1. cubic BaSrTi₂O₆ (Fm3̄m, no. 225): HSEsol lattice parameter a 7.814 angstrom
2. orthorhombic Mo₂BC (Cmcm, no. 63): vdW-DF3-opt2 lattice parameter a 3.092 angstrom, length of lattice vector b 17.445 angstrom, lattice parameter c 3.061 angstrom
3. tetragonal CsAuI3 perovskite (I4/mmm): HSE06 lattice parameter a 8.454 angstrom, lattice parameter c 12.503 angstrom; vs experimental value: a = 8.285, c = 12.085 Å (tetragonal distorted perovskite, single crystal, 298 K, single-crystal X-ray diffraction)
4. cubic Co₂MnGe (Fm3̄m, no. 225): LDA lattice parameter a 5.595 angstrom; vs experimental value: a = 5.743 Å (L21, 298 K)
5. Li2MoO3(TeO3) (P21/c): vdW-DF-cx lattice parameter a 5.367 angstrom, length of lattice vector b 12.991 angstrom, lattice parameter c 8.464 angstrom, β angle 124.78 deg
6. hexagonal IrSi₃ (P6₃mc, no. 186): rev-vdW-DF2 lattice parameter a 4.776 angstrom, lattice parameter c 6.369 angstrom; vs experimental value: a = 4.351, c = 6.622 Å (diffraction)
7. antifluorite Na2S (Fm-3m): revPBE lattice parameter a 6.664 angstrom; vs experimental value: a = 6.547 Å (anti-fluorite)
8. Sm2O3 (C2/m): B3LYP lattice parameter a 14.484 angstrom, length of lattice vector b 3.630 angstrom, lattice parameter c 8.937 angstrom, β angle 100.36 deg; vs experimental value: a = 14.16, b = 3.621, c = 8.84 Å (powder X-ray diffraction, on the paper's own axes)
9. monoclinic Pb₃BiV₃O₁₂ (Cc, no. 9): BLYP lattice parameter a 11.187 angstrom, length of lattice vector b 15.838 angstrom, lattice parameter c 9.666 angstrom, β angle 125.36 deg
10. trigonal EuCd₂P₂ (P3̄m1, no. 164): BLYP lattice parameter a 4.453 angstrom, lattice parameter c 7.311 angstrom; vs experimental value: a = 4.324, c = 7.179 Å (powder X-ray diffraction)
11. tetragonal Cd₁₂Ge₁₇B₈O₅₈ (P4̄, no. 81): revPBE+D3 lattice parameter a 15.069 angstrom, lattice parameter c 4.739 angstrom; vs experimental value: a = 14.928, c = 4.697 Å (293 K, diffraction)
12. La₂Hf₂O₇ pyrochlore: PBE0 lattice parameter a 10.765 angstrom; vs experimental value: a = 10.755 Å (pyrochlore, powder, calcined at 1400 °C, synchrotron XRD)
13. cubic La2O3 (Ia-3): LDA lattice parameter a 11.195 angstrom; vs experimental value: a = 11.4 Å (powder)
14. CsNbB2O6 (Pmn21): rev-vdW-DF2 lattice parameter a 7.593 angstrom, length of lattice vector b 3.981 angstrom, lattice parameter c 9.740 angstrom; vs experimental value: a = 7.527, b = 3.988, c = 9.717 Å (diffraction, on the paper's own axes)
15. CsSCN (Pnma): PBE0 lattice parameter a 8.197 angstrom, length of lattice vector b 6.490 angstrom, lattice parameter c 8.420 angstrom; vs experimental value: a = 7.978, b = 6.332, c = 8.332 Å (diffraction, on the paper's own axes)
16. CsCl-type TmZn: vdW-DF3-opt2 lattice parameter a 3.480 angstrom; vs experimental value: a = 3.514 Å (diffraction)
17. Cr3Si (Pm-3n): BEEF-vdW lattice parameter a 4.516 angstrom; vs experimental value: a = 4.56 Å
18. spinel ZnCr₂S₄ (Fd3̄m, no. 227): r2SCAN+rVV10 lattice parameter a 9.967 angstrom; vs experimental value: a = 9.94 Å (H1_1 (spinel type), diffraction)
19. tetragonal NdB₄ (P4/mbm, no. 127): PBE lattice parameter a 7.233 angstrom, lattice parameter c 4.119 angstrom; vs experimental value: a = 7.219, c = 4.102 Å (tetragonal)
20. sigma-phase Ta₂Al: BLYP lattice parameter a 10.036 angstrom, lattice parameter c 5.271 angstrom; vs experimental value: a = 9.828, c = 5.232 Å (Nb2Al type)
21. cubic TiBr₄: PBE lattice parameter a 12.488 angstrom; vs experimental value: a = 11.27 Å (D1_1 (SnI4 type), diffraction)
22. hexagonal Lu₅In₃ (P6₃/mcm, no. 193): B3LYP lattice parameter a 8.905 angstrom, lattice parameter c 6.518 angstrom
23. α-BiB3O6 (C2): vdW-DF3-opt2 lattice parameter a 7.239 angstrom, length of lattice vector b 4.856 angstrom, lattice parameter c 6.525 angstrom, β angle 104.72 deg; vs experimental value: a = 7.12, b = 4.995, c = 6.508 Å (four-circle X-ray diffraction, on the paper's own axes)
24. hexagonal Laves phase CaMg₂: revPBE+D3 lattice parameter a 6.112 angstrom, lattice parameter c 9.886 angstrom; vs experimental value: a = 6.239, c = 10.146 Å (hexagonal)